With PBE+D3(BJ), we obtain for Mo2S3Te in P3m1 (remark: without LO-TO splitting) an ω_max(Γ) of 451 cm⁻¹.

Calculations on an isolated sheet of TlI (thallous iodide) (under an in-plane biaxial strain of +3%) with r²SCAN+rVV10 (remark: without LO-TO splitting) yield an ω_max(Γ) of 95 cm⁻¹.

With SevenNet-0 (machine-learned potential), we obtain for BaCaFeH6 in F-43m (remark: without LO-TO splitting) an ω_max(Γ) of 1627 cm⁻¹.

Calculations on TiNbRu2 in Fm-3m (under 15 GPa pressure) with SevenNet-0 (machine-learned potential) (remark: without LO-TO splitting) yield an ω_max(Γ) of 204 cm⁻¹.

With DFT-LDA, we obtain for Pb4SnS2Te3 in C2/m (remark: without LO-TO splitting) an ω_max(Γ) of 191 cm⁻¹.

With r2SCAN meta-GGA, we obtain for B2 AuZn ([001], [110] shear strain component = +4.5%) (remark: without LO-TO splitting) an ω_max(Γ) of 157 cm⁻¹.

With DFT (PBE), we obtain for rutile tin(IV) oxide ((001) in-plane biaxial strain of -2%) (remark: without LO-TO splitting) an ω_max(Γ) of 740 cm⁻¹. In experiments on unstrained SnO2 (rutile, P42/mnm), the highest zone-centre phonon is 779.5 cm⁻¹ (powder, 80 K, Raman spectroscopy).

With PET-OMat-S (machine-learned potential), we obtain for TiPd6Ge3Si3 in P-6m2 (remark: without LO-TO splitting) an ω_max(Γ) of 369 cm⁻¹.

Calculations on cubic barium metastannate in Pm-3m (ε_[111] = -0.5%, uniaxial) with rigid-ion Morse (force field) (remark: without LO-TO splitting) yield an ω_max(Γ) of 671 cm⁻¹. When BaSnO3 (cubic perovskite, Pm-3m) is measured, the highest zone-centre phonon is 723 cm⁻¹ (single crystal, LO3 mode, flux-grown, far-IR spectroscopy).

With PBE+D3(BJ), we obtain for HfSSe in P2/m (remark: without LO-TO splitting) an ω_max(Γ) of 311 cm⁻¹.

Calculations on cubic GeTiO3 with r2SCAN meta-GGA (remark: without LO-TO splitting) yield an ω_max(Γ) of 583 cm⁻¹.

With MACE-MPA-0 (machine-learned potential), we obtain for ScCu2GaO4 in C2/m (remark: without LO-TO splitting) an ω_max(Γ) of 647 cm⁻¹.

With PET-OMat-S (machine-learned potential), we obtain for GeTeO4 in Cmmm (remark: without LO-TO splitting) an ω_max(Γ) of 632 cm⁻¹.

With PET-OMAD-S (machine-learned potential), we obtain for Y2AlBN4 in Cm (remark: without LO-TO splitting) an ω_max(Γ) of 1125 cm⁻¹.

Calculations on Al2PAs in R3m ((0001) in-plane biaxial strain of +3%) with DFT (PBEsol) (remark: without LO-TO splitting) yield an ω_max(Γ) of 408 cm⁻¹.

With PBE+D3(BJ), we obtain for Ga2PSb in P-4m2 ((001) in-plane biaxial strain of +1%) (remark: without LO-TO splitting) an ω_max(Γ) of 325 cm⁻¹.